Calculated properties

formula	space group	system	measured	functional	result
Zr3TaC4	R-3m	-	-	r2SCAN, from the Fermi surface	mean intraband plasma frequency 4.73 eV
Mg3TeSe2(110) slab	No. 36	-	-	r2SCAN	ionization potential (IP) 6.41 eV
Heusler Ni2MnSn	-	-	volume = 13.85 Å³/atom (diffraction)	r2SCAN	volume 13.6 Å³ per atom
KLiZnS2	I-4m2	(105) surface	-	r2SCAN+rVV10	surface energy per unit area 0.53 J m⁻²
Sc6Ru5Ag	Immm	-	-	r2SCAN	G 57 GPa; elastic modulus (E) 151 GPa
GaS	No. 166	-	-	r2SCAN+D4	highest directional κL at 300 K (r2SCAN+vdW) 34.0 W/(m·K)
HgIn4Te3	P-43m	-	-	HSEsol	formation energy from the elements -0.21 eV per atom
CaNiIn3(102) slab	No. 62	NSP calculation	-	r2SCAN	surface energy per unit area 0.88 J m⁻²
Ni4Si(131) slab	No. 65	-	-	r2SCAN	E_vac − EF 4.63 eV
AgClF	No. 14	-	-	HSE06	maximum local moment m_max 0.49 μB; saturation magnetization 0.00 T
Na2ZnSiO4	Pc	temperature: 600, bands: hse06, carriers: electrons, doping: 19	-	strained cells' levels (r2SCAN, without spin-orbit coupling)	deformation potential constant E1 for electrons 3.0 eV
Cd2GeSiP4	No. 82	-	-	phonons at Γ and the response to a field (r2SCAN)	AMSET input static dielectric constant ε0 12.7; effective polar optical phonon energy ħω_po 38 meV